Simulation summary

## monoclinic ditungsten pentoxide (No. 8)
LDA+U, by the generalised Bloch theorem results
E(lowest collinear) − E(spin spiral) via the generalized Bloch theorem: 5.9 meV per magnetic atom
pitch length of the magnetic spiral calculated with the generalized Bloch theorem: 21 Å

## monoclinic Mo2Nb2O11 (No. 8)
DFT-r2SCAN results
bulk modulus K: 135 GPa

## monoclinic AlInNi2O5 (No. 12)
DFT-HSE06 results
formation energy: -1.96 eV per atom

## hexagonal tungsten disulphide (No. 190)
r2SCAN+rVV10 results
mean atomic volume: 18.9 Å³ per atom
measured: WS2 (R3m): volume 17.74 Å³/atom (diffraction)

## orthorhombic La2O5SrZn (No. 33)
DFT-r2SCAN results
ρ: 6.22 g cm⁻³
ΔE vs. competing phases: 35 meV per atom
cohesive energy E_c: 5.86 eV per atom

## trigonal palladium dioxide (No. 164), (0001) surface
r2SCAN+rVV10 results
ionisation energy: 7.74 eV

## Li4SnTe4 (Pnma)
HSEsol results
formation energy: -0.83 eV per atom

## monoclinic CrLiMgO4V (No. 10)
r2SCAN+U results
formation energy: -2.50 eV per atom